First-principles data

Task: estimate the r2SCAN result for Ti2V2C3 (R3m) (+1% biaxial strain in the (0001) plane).
Answer: unit-cell parameter a 3.040 angstrom, c 28.32 angstrom, D_calc 5.136 g/cm³, mean NN distance 2.059 angstrom, minimum distance from Ti to its nearest neighbors 2.072 angstrom and distance from titanium to the furthest atom in its first coordination sphere 2.259 angstrom

Q: What does r2SCAN+rVV10 give for CdGa₂GeO₅ (#156)?
A: The unit-cell parameter a is 3.088 angstrom, the c is 12.59 angstrom, the D_calc is 6.460 g/cm³ and the mean NN distance is 2.114 angstrom.

Task: estimate the HSE06 result for Ba3ZnN2O (P4/mmm).
Answer: unit-cell parameter a 4.098 angstrom, c 9.190 angstrom, D_calc 5.610 g/cm³ and mean NN distance 2.282 angstrom

Q: What does r2SCAN give for AlIn₆P₅Sb₂ (#160) (under biaxial strain of -2.4% in the (0001) plane)?
A: The unit-cell parameter a is 4.152 angstrom, the c is 74.63 angstrom, the D_calc is 4.983 g/cm³, the mean NN distance is 2.554 angstrom, the minimum distance from Sb to its nearest neighbors is 2.651 angstrom and the distance from antimony to the furthest atom in its first coordination sphere is 2.814 angstrom.

Task: estimate the r2SCAN result for CrNi₂Rh (#22) (under biaxial strain of -2.4% in the (001) plane).
Answer: unit-cell parameter a 4.986 angstrom, lattice parameter b 4.987 angstrom, c 7.494 angstrom, D_calc 9.705 g/cm³, mean NN distance 2.493 angstrom and minimum distance from Cr to its nearest neighbors 2.493 angstrom

As measured, FePt (P4/mmm) has a = 2.722, c = 3.7 Å. As measured, FePt (tetraferroplatinum, P4/mmm) has a density of 15.07 g/cm³.
Task: estimate the PBEsol result for L10 iron platinum (#123).
Answer: unit-cell parameter a 2.686 angstrom, c 3.717 angstrom, D_calc 15.54 g/cm³ and mean NN distance 2.657 angstrom

Q: What does r2SCAN give for AgCuPS₄ (#82) (under biaxial strain of +1.5% in the (001) plane)?
A: The unit-cell parameter a is 6.009 angstrom, the c is 8.409 angstrom, the D_calc is 3.616 g/cm³, the mean NN distance is 2.148 angstrom, the minimum distance from P to its nearest neighbors is 2.046 angstrom and the distance from phosphorus to the furthest atom in its first coordination sphere is 2.046 angstrom.

Measurements on Xe (Fm-3m) find a = 6.35 Å (fcc, below -111.76 C). Measurements on Xe (ccp, Fm-3m) find a density of 3.66 g/cm³ (58 K).
Task: estimate the HSE06+D3 result for xenon (#225).
Answer: unit-cell parameter a 6.604 angstrom, D_calc 3.028 g/cm³ and mean NN distance 4.669 angstrom